We ran rev-vdW-DF2 on SnMgS2 (P4mm, tetragonal) and found that its calculated smallest direct gap is 1.190 eV.

When VSiC2 (P3m1) is calculated with PET-OMat-S (machine-learned potential), the volume is 11 Å³ per atom.

When Hf4ZrC5 (R-3m) (+2% biaxial strain in the (0001) plane) is calculated with DFT (PBE), the volume is 13 Å³ per atom.

We ran r2SCAN meta-GGA on Sn2PbSi5 (Cm, monoclinic) and found that its energy of formation is 0.2 eV per atom.

When Hf3CN (R-3, rhombohedral) is calculated with PET-OMat-S (machine-learned potential), the energy of formation is -1.1 eV per atom.

When TiCoCu2 (P4mm, tetragonal) (+1% (001) biaxial strain) is calculated with DFT (PBEsol), the calculated band gap is 0.0 eV.

When high quartz (silicon dioxide) (+1.5% (0001) biaxial strain) is calculated with MACE-MPA-0+D3(BJ) (machine-learned potential), the energy relative to the unstrained cell is 2.803 meV/atom and the mean in-plane stress, positive in tension is 2.147 GPa.

When InAl2As3 (P3m1, trigonal) is calculated with DFT (PBE), the elastic Debye temperature is 317.6 K.

We ran rev-vdW-DF2 on GeBi2Te4 (R-3m, rhombohedral) (+1% (0001) biaxial strain) and found that its lattice constant a is 4.402 Å, its lattice constant c is 41.01 Å, its density is 7.245 g/cm³, its mean distance to the nearest neighbour is 3.060 Å, its shortest distance from Bi to its first shell of neighbours is 3.084 Å and its longest distance from Bi to its first shell of neighbours is 3.279 Å. Experimentally, unstrained GeBi2Te4 (trigonal, R-3m) has a = 4.318, c = 41.259 Å (XRD) and a density of 7.512 g/cm³ (calculated from X-ray cell).

We ran DFT (PBEsol) on rhombohedral BTO ((0001) in-plane biaxial strain of +4.5%, no out-of-plane cell relaxation) (remark: without LO-TO splitting) and found that its top optical phonon is 532 cm⁻¹. Measurements on unstrained BaTiO3 (R3m) find a highest zone-centre phonon of 522 cm⁻¹ (single crystal, Raman scattering).

When Pb2ZnSe3 (P-3m1) is calculated with DFT (PBE), the elastic constant C11 is 59.32 GPa, the elastic constant C12 is 55.67 GPa, the elastic constant C13 is 40.52 GPa, the elastic constant C33 is 82.86 GPa and the elastic constant C44 is 18.25 GPa.

We ran TPSS on TiNbCo4 (F-43m) (remark: doubtful: it includes the strain energy of another functional's geometry) and found that its energy of formation is -0.2 eV per atom.

We ran DFT (PBEsol) on HfWO5 (Pm, monoclinic) (-1% (010) biaxial strain) and found that its longest distance from W to its first shell of neighbours is 2.048 Å and its strain normal to the (010) plane is 0.121 %.

When LiAg2H6 (P321, trigonal) is calculated with SevenNet-0 (machine-learned potential) (remark: doubtful: it relaxed to a cell whose proportions differ from the given one's by over 8%), the volume is 10 Å³ per atom.

When lead metasilicate (PbSiO3) (Pm-3m, cubic) is calculated with r2SCAN meta-GGA, the shear modulus (Hill average) is 132.7 GPa, the Young's modulus (Hill average) is 333.5 GPa, the elastic constant C11 is 309.3 GPa, the elastic constant C12 is 187.3 GPa and the elastic constant C44 is 221.9 GPa. Experimentally, PbSiO3 (amorphous) has a Young's modulus of 44.08 GPa.

When InGaTe2 (I4/mcm, tetragonal) is calculated with DFT (PBEsol), the volume is 28 Å³ per atom.